Computed values

At the MACE-MPA-0 (machine-learned potential) level, neutral antisite Zr on the Ti sublattice (site 1 of 2) in Ti₃Zr₂N₅ in C2/m (30-atom cell, from the pure elements) shows a defect formation enthalpy ΔH_f of 0.19 eV.

According to GGA-PBEsol, neutral interstitial Si in Al₈C₃Si₃ in P1 (28-atom cell, from the pure elements) has a defect formation enthalpy ΔH_f of 0.57 eV.

At the GGA-PBEsol level, a ZrCo₂Si₂(100) slab in I4/mmm (3.7 Å film) shows a workfunction of 4.72 eV.

At the r²SCAN level, Sc3AlIn2N6 in Cm shows a mass density of 5.789 g/cm³, a mean nearest-neighbor separation of 2.186 Å, a cell parameter a of 16.43 Å, a b of 3.192 Å, a lattice parameter c of 5.522 Å and an angle β between the conventional lattice vectors a and c of 109.6 deg.

At the GGA-PBEsol level, cubic PbCsI₃ shows a cell parameter a of 6.262 Å, a mass density of 4.875 g/cm³, a mean nearest-neighbor separation of 3.390 Å and an avg. distance from Pb to its 6 NNs of 3.131 Å. Experimentally, it has a = 6.289 Å (cubic perovskite).

According to LDA, an As atom occupying an O lattice site in B4 ZnO (1 in 18) has a computed largest gap near E_F of 0.375 eV and a computed energy separation between the highest filled and lowest empty states of 0.000 eV. In the lab, undoped ZnO (P63mc) shows a band gap of 3.2 eV (bulk).

According to GGA-PBEsol, C49-TiSi₂ has a density of states within about 0.2 eV of the Fermi energy of 0.263 states/eV per atom.

According to LDA, wurtzite AlP in P6₃mc has an average volume per atom of 20.1 A^3/atom.

At the PET-MAD-S 1.6 (machine-learned potential) level, a V₂CaO₆(110) slab in C2/m (3.5 Å film) shows a surface energy per unit area of 0.45 J/m².

According to SevenNet-l3i5 (machine-learned potential), a vanadium atom occupying a Ta lattice site in NbTaC₂ in R3̄m (1 in 7) has a ΔE_sub of 0.52 eV.

According to GGA-PBEsol, Au₂Ag in Immm has an average volume per atom of 16.8 A^3/atom.

At the GGA-PBEsol level, a neutral Au vacancy in In₄Au in I4/mmm (25-atom cell, In-rich) shows a defect formation enthalpy ΔH_f of -0.15 eV.

According to GGA-PBE, a neutral Sr vacancy in MoNiSr₂O₆ in I4/m (40-atom cell) has a computed largest gap near E_F of 0.283 eV and a computed energy separation between the highest filled and lowest empty states of 0.000 eV. Experimentally, MoNiSr2O6 (I4/m) has a band gap of 2.1 eV (nanostructure, optical absorption).

At the GGA-PBE level, the (100) surface of B19 MoIr in Pmma (8.9 Å film) shows a workfunction of 4.83 eV.

At the LDA level, ZrNiAl in P-62m shows a density of states within about 0.4 eV of the Fermi energy of 0.577 states/eV per atom.

At the GGA-PBE level, a Si₂GeSn(112̄0) slab in P3m1 (8.2 Å film, hydrogen-capped) shows an E_surf with the bulk solid and H₂ molecules as reference states of 0.198 J/m².

At the RPBE level, Au₂SrO₄ in I4₁/a shows a computed largest gap near E_F of 1.560 eV and a computed energy separation between the highest filled and lowest empty states of 1.560 eV.

At the r2SCAN+rVV10 level, TiSi in Cmmm shows an average volume per atom of 14.3 A^3/atom.

At the PBE+D3(BJ) level, Hg₃AsSe₃SI in P6₃mc shows a ΔH_f of -0.23 eV/atom.

According to GGA-PBEsol, a thin (001)-oriented layer of Pd (about 10 Å thick, with Pt for the outermost Pd) has a workfunction of 5.78 eV.

At the GGA-PBEsol level, the (010) surface of BiSI in Pnma (8.3 Å film) shows an electron affinity χ of 4.30 eV. As measured, BiSI (Pnma) has an electron affinity of 4.3 eV (film, nanostructure, UPS ionisation energy minus optical gap).

According to GGA-PBE, a Si₂CGe(100) slab in Pmn2₁ (6.7 Å film) has a computed E_g (direct) of 0.744 eV.

According to RPBE+U, neutral Cu in an interstitial position in SiO₂ in C2 (36-atom cell) has a total spin magnetic moment of the cell of 0.998 μB and a largest single-site spin moment (m_max) of 0.295 μB.

According to rev-vdW-DF2, a two-dimensional (2D) nanosheet of BP in P6₃/mmc (2 layers) has an IP of 5.33 eV.